We ran DFT (PBEsol) on MnCd₂S₃ [I4̄m2] (at the lattice parameters of MnHg₂S₃) and found that its largest local spin magnetic moment μ_spin is 3.863 μ_B. We ran DFT (PBE) on Ca3Mn4Si4 [I-43m] and found that its largest local spin magnetic moment μ_spin is 1.860 μ_B. We ran r2SCAN meta-GGA on Cr₃Mn₃O₈ [P1̄] and found that its largest local spin magnetic moment μ_spin is 4.440 μ_B. When Y2Ni2O5 [Pbam] is calculated with PBE+U, the largest local spin magnetic moment μ_spin is 1.740 μ_B. When CrGeTe₃ (chromium germanium telluride) [R3̄] is calculated with rev-vdW-DF2, the largest local spin magnetic moment μ_spin is 3.008 μ_B. In experiments on it, the ordered moment is 3 μB (layered van der Waals crystal, ferromagnetic, single crystal, for Cr, 10 K, magnetization). We ran PBE+U on CaCr2O4 [Pnma] and found that its largest local spin magnetic moment μ_spin is 2.950 μ_B. In the lab, it shows an ordered moment of 2.88 μB (for Cr, 1.5 K, neutron powder diffraction). We ran r2SCAN meta-GGA on LuCuNiO₄ [C2/c] and found that its largest local spin magnetic moment μ_spin is 1.600 μ_B. When Fe₄TiMnO₈ [Imm2] is calculated with r2SCAN meta-GGA, the largest local spin magnetic moment μ_spin is 4.310 μ_B. We ran DFT (PBE) on V4CoSb2 [I4/mcm] and found that its largest local spin magnetic moment μ_spin is 0.020 μ_B. We ran DFT (PBEsol) on orthorhombic PVO₄ [Cmcm] (uniaxial strain ∥ [100]: -3.6%, transverse dimensions constant) (remark: not the ground state) and found that its largest local spin magnetic moment μ_spin is 1.498 μ_B. Experiment gives PVO4 (Cmcm) an ordered moment of 0.8 μB (for V, at 2 K, by neutron diffraction, on a powder). When La₄CoO₇ [C2/m] is calculated with PBE+U, the largest local spin magnetic moment μ_spin is 2.560 μ_B. When CuAlCr4S8 [F-43m] (-0.75% biaxial strain in the (001) plane) is calculated with PBE0, the largest local spin magnetic moment μ_spin is 2.817 μ_B. In experiments on unstrained CuAlCr4S8 (F-43m), the ordered moment is 2.2 μB (for Cr, 2 K, powder neutron diffraction). When Ni3TeO6 [R3] (spins ferromagnetic) is calculated with r2SCAN meta-GGA, the largest local spin magnetic moment μ_spin is 1.653 μ_B. Measurements on Ni3TeO6 (R3) find an ordered moment of 1.93 μB (for Ni, 1.5 K, neutron powder diffraction). When FeSbO₄ (iron antimonate) [F222] (+2.4% (100) biaxial strain, out-of-plane dimension fixed) is calculated with r2SCAN meta-GGA (remark: doubtful: differences from other cells or methods may come from unequal k-meshes, smearings or other settings), the largest local spin magnetic moment μ_spin is 3.866 μ_B. We ran HSE06 hybrid DFT on BaFe2HfO6 [P4/mmm] and found that its largest local spin magnetic moment μ_spin is 3.889 μ_B. When MnCdTe2 [R3m] (spins ferromagnetic) is calculated with DFT (PBEsol), the largest local spin magnetic moment μ_spin is 4.260 μ_B. We ran r2SCAN meta-GGA on Ba₂TiVO₆ [C2/c] and found that its largest local spin magnetic moment μ_spin is 0.970 μ_B. We ran DFT (PBE) on Ca3Ni7C2 [P63/mmc] and found that its largest local spin magnetic moment μ_spin is 0.000 μ_B. When MnTiO4 [Cmmm] (+2.4% biaxial strain in the (100) plane) is calculated with LAK, the largest local spin magnetic moment μ_spin is 2.825 μ_B. When Na₂MgVF₈ [I4̄] is calculated with PBE+U, the largest local spin magnetic moment μ_spin is 1.000 μ_B. When CdCr₂Se₄ (cadmium chromium selenide) [Fd3̄m] (at the lattice parameters of CdCr₂S₄) is calculated with r2SCAN meta-GGA, the largest local spin magnetic moment μ_spin is 2.721 μ_B. When InNiF3 [Pm-3m] is calculated with PBE+U, the largest local spin magnetic moment μ_spin is 1.830 μ_B. We ran DFT (PBEsol) on KEuHfWO₆ [F4̄3m] (at 4.5 GPa) and found that its largest local spin magnetic moment μ_spin is 6.723 μ_B. When V₃S₄Se₂ [P3̄m1] (ε_[112̄0] = +1%, uniaxial) is calculated with DFT-LDA, the largest local spin magnetic moment μ_spin is 0.024 μ_B.